Formula	Space group	Case	Functional	Result	observed
Al$_{3}$HfPd$_{4}$	R$\bar{3}$m	tantalum on the hafnium site, 1-in-4 replacement	r2SCAN meta-GGA	lattice constant a 4.407 Å; c lattice constant 21.71 Å; mean dopant-site bond length (CN = 14) 2.885 Å; ΔV$_{atom}$/V$_{atom}$ -0.533 %	-
Zn2ZrTi3O10	Cm	-	HSE06 hybrid DFT	lattice constant a 9.883 Å; unit cell dimension b 3.771 Å; c lattice constant 10.24 Å; density ρ 4.576 g/cm³; average nearest-neighbor distance 1.906 Å; β (conventional cell) 91.16 deg	-
As$_{2}$Na$_{2}$Th	P$\bar{3}$m1	-	r2SCAN meta-GGA	lattice constant a 4.490 Å; c lattice constant 7.558 Å	-
KRhTe2	R-3m	Pt substituting for Rh, 1 in 7	r2SCAN meta-GGA	lattice constant a 4.115 Å; c lattice constant 23.22 Å; mean dopant-site bond length (CN = 6) 2.745 Å; ΔV$_{atom}$/V$_{atom}$ 0.731 %	-
ordered Mg$_{0.5}$Zn$_{0.5}$S	P$\bar{4}$m2	chlorine on the sulfur site, 1-in-16 replacement	r2SCAN meta-GGA	lattice constant a 3.943 Å; c lattice constant 5.551 Å; mean dopant-site bond length (CN = 4) 2.646 Å; ΔV$_{atom}$/V$_{atom}$ 2.268 %	-
Mg2CdHgTe4	I-4	P substituting for Te, 1 in 16	r2SCAN meta-GGA	lattice constant a 6.477 Å; c lattice constant 12.93 Å; mean dopant-site bond length (CN = 4) 2.501 Å; ΔV$_{atom}$/V$_{atom}$ -2.026 %	-
AlMg$_{3}$Pt$_{2}$Y$_{3}$	P31m	hafnium on the yttrium site, 1-in-9 replacement	r2SCAN meta-GGA	lattice constant a 7.613 Å; c lattice constant 3.897 Å; mean dopant-site bond length (CN = 11) 3.096 Å; ΔV$_{atom}$/V$_{atom}$ -1.617 %	-
Ca4AuGa3	Pmm2	In substituting for Au, 1 in 4	r2SCAN meta-GGA	lattice constant a 4.177 Å; unit cell dimension b 4.409 Å; c lattice constant 11.37 Å; mean dopant-site bond length (CN = 2) 2.763 Å; ΔV$_{atom}$/V$_{atom}$ 1.294 %	-
ordered Ga$_{0.2}$Al$_{0.8}$P$_{0.2}$Sb$_{0.8}$	Cm	-	DFT (PBEsol)	lattice constant a 7.345 Å; unit cell dimension b 21.29 Å; c lattice constant 4.255 Å	-
BaCo$_{2}$Si$_{2}$	-	(101) thin film, approximately 11 Å thick, indexed in the unit cell of the ordered structure	DFT (PBEsol)	lattice constant a 3.877 Å; unit cell dimension b 12.55 Å; average nearest-neighbor distance 2.360 Å; z$_{max}$ − z$_{min}$ of the atomic positions 10.08 Å	-
monoclinic CeSrI₄	C2/c, #15	-	DFT (PBEsol)	lattice constant a 10.07 Å; unit cell dimension b 14.59 Å; c lattice constant 7.366 Å	b = 14.783 Å (single crystal, single-crystal X-ray diffraction, on the paper's own axes)
CaO$_{5}$V$_{2}$	P2$_{1}$/m	cadmium on the vanadium site, 1-in-8 replacement	HSE06 hybrid DFT	lattice constant a 5.047 Å; unit cell dimension b 3.581 Å; c lattice constant 11.41 Å; d$_{avg}$ (doped site to nearest atom) 2.003 Å; ΔV$_{atom}$/V$_{atom}$ 2.107 %	-
BiInO$_{3}$	Pnma	-	HSE06 hybrid DFT	lattice constant a 6.036 Å; unit cell dimension b 8.104 Å; c lattice constant 5.588 Å; density ρ 9.034 g/cm³; average nearest-neighbor distance 2.176 Å; shortest interatomic distance 2.168 Å	a = 5.955, b = 8.386, c = 5.602 Å (diffraction, on the paper's own axes)
B$_{2}$CoFeLa	I$\bar{4}$m2	-	r2SCAN meta-GGA	lattice constant a 3.654 Å; c lattice constant 10.04 Å	-
MgCu8In3	P3m1	Pb substituting for In (next to 12 Cu, 3 In and 1 Mg), 1 in 9	r2SCAN meta-GGA	lattice constant a 5.051 Å; c lattice constant 7.902 Å; mean dopant-site bond length (CN = 16) 2.991 Å; ΔV$_{atom}$/V$_{atom}$ 1.017 %	-
MgHg2Zn2Te5	I-4m2	-	r2SCAN meta-GGA	lattice constant a 4.485 Å; c lattice constant 32.09 Å	-